Simulation summary

DFT-PBE gives Hf2SiN4 (Cc) a hole effective mass (harmonic mean over directions) of 2.083 mₑ.
DFT-PBE predicts that InAl3O6 (R-3) (R-3 order with 50% unlike pairs) (remark: doubtful) has a hole effective mass (harmonic mean over directions) of 1.998 mₑ.
DFT-PBE gives BSbO4 (P6_422) (remark: doubtful) a hole effective mass (harmonic mean over directions) of 2.650 mₑ.
DFT-PBEsol predicts that HZO (R-3m) (with the lattice vectors of HfTiO4) has a hole effective mass (harmonic mean over directions) of 0.695 mₑ.
DFT-PBE predicts that Cs2AgBiIBr5 (I4mm) (at 4 GPa) has a hole effective mass (harmonic mean over directions) of 0.298 mₑ.
DFT (LDA) predicts that Al7Ga2P3As6 (Cm) (-3% uniaxial strain along [100]) has a hole effective mass (harmonic mean over directions) of 0.231 mₑ.
Experimentally, TiO2 (anatase, I41/amd) has a hole mass of 0.8 m_e. DFT-PBE predicts that titanium dioxide(B) has a hole effective mass (harmonic mean over directions) of 3.767 mₑ.
DFT-r2SCAN predicts that NaAsNBr (R3m) (with the lattice vectors of NaAsNCl) has a hole effective mass (harmonic mean over directions) of 0.631 mₑ.
revTPSS gives SrPbTi2O6 (Pmm2) (remark: doubtful) a hole effective mass (harmonic mean over directions) of 0.946 mₑ.
PBE+U gives HfSnSi2O8 (Immm) a hole effective mass (harmonic mean over directions) of 1.652 mₑ.
DFT-PBEsol gives Na3AlCSe (Ima2) (+1% biaxial strain in the (001) plane) (remark: doubtful) a hole effective mass (harmonic mean over directions) of 1.686 mₑ.
DFT-PBE predicts that Ge3ZrSn2O9 (P-3m1) has a hole effective mass (harmonic mean over directions) of 1.814 mₑ.
DFT-r2SCAN predicts that B3P2As (I-4m2) (uniaxial strain ε = +1% along [100]) has a hole effective mass (harmonic mean over directions) of 0.258 mₑ, an E_strained − E_unstrained of 1.357 meV atom⁻¹ and a uniaxial stress (tension positive) of 3.640 GPa.
r2SCAN+rVV10 gives Mg2TiGeO6 (R3) a hole effective mass (harmonic mean over directions) of 1.592 mₑ.
DFT-r2SCAN gives In3GaAlP5 (Imm2) (applied [100]–[010] shear of +3.6%) a hole effective mass (harmonic mean over directions) of 0.229 mₑ, an E_strained − E_unstrained of 2.627 meV atom⁻¹ and a shear component of the stress tensor of 0.995 GPa.
In experiments on unstrained CsPbBr3 (Pnma), the hole mass is 0.26 m_e (angle-resolved photoelectron spectroscopy). LAK gives cesium lead bromide (Pm-3m) (with the lattice vectors of CsHgBr3) a hole effective mass (harmonic mean over directions) of 0.129 mₑ.
DFT-PBE predicts that Ba2TiSnO6 (P4/mmm) (-3% (110) biaxial strain) has a hole effective mass (harmonic mean over directions) of 1.134 mₑ and an average in-plane normal stress (+ tensile, − compressive) of -10.82 GPa.
RPBE+D3 gives In2SeS (Pmn2_1) (6 GPa) a hole effective mass (harmonic mean over directions) of 0.243 mₑ.
r2SCAN+D4 gives ZnAl2SiO6 (P-3m1) (4.5 GPa) a hole effective mass (harmonic mean over directions) of 1.404 mₑ.
vdW-DF-cx predicts that Sc2Ge2Se5 (P-3m1) has a hole effective mass (harmonic mean over directions) of 0.612 mₑ.
DFT-PBE predicts that Mg3Zr2O7 (I4/mmm) has a hole effective mass (harmonic mean over directions) of 1.942 mₑ.
DFT-r2SCAN predicts that β-cadmium indium selenide (I-4) has a hole effective mass (harmonic mean over directions) of 0.332 mₑ.
DFT-PBEsol gives Hf3Zr3N4O6 (Cm) (applied [001]–[100] shear of +2.25%) (remark: doubtful) a hole effective mass (harmonic mean over directions) of 1.359 mₑ.
DFT-PBE predicts that Y2OTe2 (P-6m2) has a hole effective mass (harmonic mean over directions) of 0.565 mₑ, an isotropic shear modulus μ (Hill approximation) of 21.05 GPa, a Young's modulus E in the Hill approximation of 56.43 GPa, a C11 of 96.71 GPa and a C12 of 50.56 GPa.